Simulation summary

SnSi3C2Ge2 (#8), +2% strain applied along the [100] axis; PET-OMat-S (machine-learned potential); total energy per atom referenced to zero strain 4.066 meV atom⁻¹; uniaxial stress (+ tensile, − compressive) 3.843 GPa
ordered AlP0.5Sb0.5 (#115); PBEsol; isotropic shear modulus μ (Hill approximation) 35.61 GPa; E_VRH 90.82 GPa; stiffness matrix element C11 122.8 GPa; stiffness matrix element C12 28.94 GPa; stiffness matrix element C13 50.64 GPa
Au3CuSn4 (#10), -2% strain applied along the [001] axis; LDA; calculated VBM–CBM gap 0.00 eV
Pt4Au3 (#160), +2% strain applied along the [0001] axis; LDA; mean atomic volume 15.7 A^3/atom
Ru2SnSeS2 (#7), +2% strain applied along the [010] axis; PBEsol; lattice parameter along the a axis 6.092 angstrom; lattice parameter b 6.142 angstrom; c lattice constant 6.078 angstrom; calculated density 7.302 g/cc; average nearest-neighbor distance ⟨dNN⟩ 2.363 angstrom; shortest center-to-vertex distance in the S coordination polyhedron 2.260 angstrom
β-silicon nitride, under biaxial strain of +1.5% in the (0001) plane; PBE; calculated minimum vertical band gap 4.499 eV [experiment: unstrained Si3N4 (Fd-3m): band gap = 4.85 eV (powder, soft X-ray emission and absorption)]
AuCuPb4Sn4 (#5), biaxially strained by +2% in the (001) plane, cell otherwise fixed; PBE; calculated VBM–CBM gap 0.00 eV
molybdenum mononitride (#216); PBE+D2 (remark: doubtful: it includes the strain energy of another functional's geometry); energy difference ΔE with respect to the P63/mmc phase 297.5 meV atom⁻¹
ordered Sn0.5Ge0.5 (#156), under biaxial strain of +2% in the (0001) plane; LDA; total energy per atom referenced to zero strain 7.354 meV atom⁻¹; average in-plane stress (tensile positive) 2.037 GPa
Gd4Co4Ge7 (#139); PBE+U; formation energy from the elements -0.53 eV atom⁻¹
ordered MoS0.25Se1.75 (#6); PBE+D3(BJ) (remark: doubtful); CBM effective mass 0.53 m_e
NaCuO (#139), biaxially strained by +2% in the (001) plane, cell otherwise fixed; PBEsol; CBM effective mass 0.59 m_e
ordered In0.5Ga0.5Te, two-dimensional crystal; HSE06 (remark: doubtful); EA 3.66 eV
TaC (F-43m); optB86b-vdW; stiffness matrix element C44 84.47 GPa; polycrystalline Poisson's ratio ν (Hill average) 0.345; polycrystalline P-wave velocity 5.427 km s⁻¹; transverse sound velocity vt of the polycrystalline aggregate 2.641 km s⁻¹; elastic Debye temperature θD 366.7 K [experiment: TaC (NaCl type, Fm-3m): Debye temperature = 616 K (calorimetric); TaC (face centered cubic, Fm-3m): Poisson's ratio = 0.24]
ordered Cd0.8Hg0.2S (#156); PET-OMAD-S (machine-learned potential) (remark: without LO-TO splitting); highest optical phonon frequency at Γ 294 cm^-1
K2AuInCl6 (#225); PBE; mean atomic volume 29.5 A^3/atom
InAlAsSb (#25), +2.4% strain applied along the [001] axis; GW (G0W0@PBE); calculated minimum vertical band gap 0.516 eV
TaVO5 (#10), under biaxial strain of +3% in the (001) plane; PBEsol; calculated VBM–CBM gap 0.77 eV
RuCoGa2 (#123), P = 6 GPa; LDA; density of electronic states g(E) within roughly 0.2 eV on either side of the Fermi level 0.537 states/eV per atom; average Fermi velocity 3.821 10⁵ m/s
BiSbS3 (#160); PBE+D4; calculated minimum vertical band gap 0.249 eV
ordered TiSi0.5Sn0.5 (#47); PBEsol; mean atomic volume 16.6 A^3/atom
alpha-cristobalite SiO2 (P41212), -1.5% uniaxial strain along [001]; PBE; total energy per atom referenced to zero strain 0.802 meV atom⁻¹; uniaxial stress (+ tensile, − compressive) -0.679 GPa
MoAg (#65), -2.4% strain applied along the [100] axis; r2SCAN; density of electronic states g(E) within roughly 0.2 eV on either side of the Fermi level 0.631 states/eV per atom; average Fermi velocity 6.100 10⁵ m/s
Fe2CoPd (#160), using the Fe2CoNi cell parameters; PBE; net spin moment 1.70 μB/atom
InGa2N3 (P3m1); PBEsol; hole eff. mass (directional harmonic avg.) 0.208 m_e
hexagonal cadmium sulphide, under biaxial strain of +2% in the (0001) plane; PBEsol (remark: without LO-TO splitting); highest optical phonon frequency at Γ 288 cm^-1 [experiment: CdS (F-43m): highest zone-centre phonon = 246 cm⁻¹ (film, 4.1 nm, 100 K, in situ resonant Raman)]
InGa2AlP4 (P-4m2); MACE-MPA-0 (machine-learned potential); mean atomic volume 22.2 A^3/atom
RuPt (#123), biaxially strained by +1.6% in the (001) plane, cell otherwise fixed; PBEsol; min. optical phonon freq. at Γ (imag. as negative) 153.8 cm^-1
ordered HgS0.5Se0.5 (#156), biaxially strained by +2.4% in the (0001) plane, cell otherwise fixed; PBEsol; total energy per atom referenced to zero strain 10.55 meV atom⁻¹; average in-plane stress (tensile positive) 2.674 GPa
TiVO4 (#119), under biaxial strain of +1.2% in the (001) plane; PBE; net spin moment 0.16 μB/atom
WMoO6 (P21/m), +2% biaxial strain in the (001) plane; PBE0@PBE; calculated minimum vertical band gap 4.604 eV
MgCdW2O8 (P2); PET-OMat-S (machine-learned potential); isotropic shear modulus μ (Hill approximation) 52.61 GPa; E_VRH 138.3 GPa; polycrystalline Poisson's ratio ν (Hill average) 0.315; polycrystalline P-wave velocity 5.247 km s⁻¹; transverse sound velocity vt of the polycrystalline aggregate 2.728 km s⁻¹; elastic Debye temperature θD 392.9 K